| formula | space group | system | experiment | functional | remark | highest-frequency Γ mode without LO–TO splitting [cm⁻¹] |
|---|---|---|---|---|---|---|
| RbLiPb2Cl6 | P4/mmm, #123 | - | - | PET-MAD-S 1.6 (machine-learned potential) | without LO-TO splitting | 262 |
| PtAg2Au3 | P4mm, #99 | - | - | EAM (force field) | without LO-TO splitting | 163 |
| Sc2InGaO6 | P-3m1, #164 | -0.75% uniaxial strain parallel to [0001] | - | GGA-PBE | without LO-TO splitting | 622 |
| K4P3Br3 | Cm, #8 | - | - | PET-OMAD-S (machine-learned potential) | without LO-TO splitting | 813 |
| CoAuSn2 | P-3m1 | - | - | GGA-PBEsol | without LO-TO splitting | 230 |
| chromium disilicide | P6_422, #181 | - | highest zone-centre phonon = 456 cm⁻¹ (the highest Raman-active mode, at 295 K, by Raman spectroscopy, on a single crystal) | PET-OMat-S+D3(BJ) (machine-learned potential) | without LO-TO splitting | 488 |
| rock salt rubidium hydride | - | +1.5% biaxial strain parallel to (001), zero out-of-plane strain | - | GGA-PBEsol | without LO-TO splitting | 446 |
| SnTiO3 | Imma | - | SnTiO3 (R-3): highest zone-centre phonon = 706 cm⁻¹ (powder, 300 K, Raman) | GGA-PBE | without LO-TO splitting | 744 |
| Sc4InN5 | C2/m | - | - | PET-MAD-S 1.6 (machine-learned potential) | without LO-TO splitting | 599 |
| WSSe | - | free-standing 2D crystal, -1.6% in-plane biaxial strain | - | GFN1-xTB (tight binding) | without LO-TO splitting | 430 |
| SiSn | P-3m1 | - | - | PET-OMAD-S (machine-learned potential) | without LO-TO splitting | 408 |
| rhombohedral antimony | R-3m, #166 | +2.25% [0001]/[1-100] shear strain | unstrained Sb (R-3m): highest zone-centre phonon = 150.8 cm⁻¹ (single crystal, 290 K, femtosecond pump-probe reflectivity) | LDA | without LO-TO splitting | 142 |